Task: estimate the MACE-MPA-0 (machine-learned potential) result for tetragonal silver cadmium selenide (Ag2CdSe4) (space group I4_1/a) (at 6 GPa) (remark: without LO-TO splitting).
Answer: top optical phonon 201 cm⁻¹

Q: What does EAM (force field) give for L12 TiAl3 (+1% (001) biaxial strain) (remark: without LO-TO splitting)?
A: The top optical phonon is 387 cm⁻¹.

Q: What does vdW-DF2 give for KTaN2 (space group I-42d) (remark: without LO-TO splitting)?
A: The top optical phonon is 975 cm⁻¹.

Task: estimate the HSE06 result for tetragonal cesium lithium manganese telluride (CsLiMnTe2) (space group I-4m2) (remark: not the ground state; without LO-TO splitting).
Answer: top optical phonon 305 cm⁻¹

Measurements on unstrained BP (zinc blende, F-43m) find a highest zone-centre phonon of 794 cm⁻¹ (300 K, Raman scattering).
Task: estimate the r2SCAN result for wurtzite BP (+1.6% [0001] uniaxial strain) (remark: without LO-TO splitting).
Answer: top optical phonon 813 cm⁻¹

Q: What does SevenNet-0 (machine-learned potential) give for SnGe8Pb3 (space group Pmm2) (remark: doubtful: it relaxed to a cell whose proportions differ from the given one's by over 8%; without LO-TO splitting)?
A: The top optical phonon is 210 cm⁻¹.

Task: estimate the SevenNet-l3i5 (machine-learned potential) result for tetragonal barium chromium nickel arsenide (BaCrNiAs2) (space group I-4m2) (at 4 GPa) (remark: without LO-TO splitting).
Answer: top optical phonon 233 cm⁻¹

Q: What does PET-OMat-S (machine-learned potential) give for tetragonal MgPt2In intermetallic (space group I4/mmm) (remark: without LO-TO splitting)?
A: The top optical phonon is 270 cm⁻¹.

Q: What does PBEsol give for monoclinic Ca1 K2 S1 Te2 Zn1 (space group Cm) (remark: without LO-TO splitting)?
A: The top optical phonon is 347 cm⁻¹.

Task: estimate the HSE06 result for NbNi5 (space group F-43m) (at 6 GPa) (remark: without LO-TO splitting).
Answer: top optical phonon 472 cm⁻¹

Q: What does SevenNet-l3i5+D3(BJ) (machine-learned potential) give for orthorhombic tantalum niobium phosphide (TaNb2P3) (space group Imm2) (remark: without LO-TO splitting)?
A: The top optical phonon is 343 cm⁻¹.

Q: What does PBEsol give for rhombohedral As1 Cd1 N1 Th1 (space group R-3m) (remark: without LO-TO splitting)?
A: The top optical phonon is 524 cm⁻¹.

Task: estimate the PET-MAD-S 1.6 (machine-learned potential) result for Ag3SO4F (space group P-43m) (at 4 GPa) (remark: without LO-TO splitting).
Answer: top optical phonon 1041 cm⁻¹

Q: What does PBEsol give for rhombohedral C1 Cd1 N2 (space group R-3m) (+1.5% [11-20] uniaxial strain, lateral dimensions fixed) (remark: without LO-TO splitting)?
A: The top optical phonon is 2006 cm⁻¹.

Task: estimate the PBEsol result for MgCu2SnS4 (space group P-42m) (remark: without LO-TO splitting).
Answer: top optical phonon 363 cm⁻¹

Task: estimate the PBEsol result for CsSnGaCl6 (space group P312) (remark: without LO-TO splitting).
Answer: top optical phonon 268 cm⁻¹